Compound, Space group, System, measured, Functional, Remark, Volume per atom [Å³/atom]
GeSnO3, Pm-3m, -, -, rev-vdW-DF2+U, -, 13.2
HfZr3Zn2Al6, "R3m, No. 160", -, -, PBEsol, -, 16.9
CsRbLa2O4, "P-6m2, No. 187", under uniaxial strain of -3% in the [1-100] direction, -, PBEsol, -, 19.6
La4SbP2Se, "P2/m, No. 10", -, -, MACE-MPA-0 (machine-learned potential), -, 29.7
Nb7Ti, "I4/mmm, No. 139", -, -, PET-OMat-S (machine-learned potential), -, 18.1
MgCdHg2Te4, "I-4m2, No. 119", -, -, r2SCAN, -, 28.2
Mg4TeSeS10, "P-1, No. 2", at a pressure of 2 GPa, -, PBEsol, -, 19.9
AlB4N5, "I-4, No. 82", under uniaxial strain of -3% in the [001] direction, -, r2SCAN, -, 6.6
Ni2Au3CuSn6, "P-31m, No. 162", (0001) plane strained biaxially by -0.5%, -, PBEsol, -, 19.4
Fe3CoSi4, R3, -, -, r2SCAN, doubtful, 10.8
Pb4ZnS4Se, "R3m, No. 160", -, -, PBEsol, -, 30.7
Sn5Pb2Si3, "Imm2, No. 44", -, -, MACE-MPA-0 (machine-learned potential), doubtful: it relaxed to a cell whose proportions differ from the given one's by over 8%, 31.6
CaYLi2Sn2, "P-3m1, No. 164", -, -, PBEsol, -, 23.5
SnPTe3, "R-3, No. 148", -, -, rev-vdW-DF2, -, 31.2
C6H8N10O10, "P-1, No. 2", at a pressure of 3 GPa, "C6H8N10O10 (P-1) at ambient pressure: volume 10.11 Å³/atom (173 K, diffraction)", r²SCAN+D3(BJ), -, 8.8
WPdNi2Ge2, "P4mm, No. 99", -, -, r²SCAN+rVV10, -, 13.4